Computed values

With DFT-PBEsol, we obtain for AgAlSe2 (space group P-4m2) (+3% biaxial strain in the (001) plane) a V/N of 24.6 A^3/atom. When unstrained AgAlSe2 (I-42d) is measured, the volume is 23.83 Å³/atom (diffraction).
With SOGGA11, we obtain for D019 Ti3In (space group P63/mmc) a density of states within about 0.2 eV of the Fermi energy of 1.063 states/eV per atom.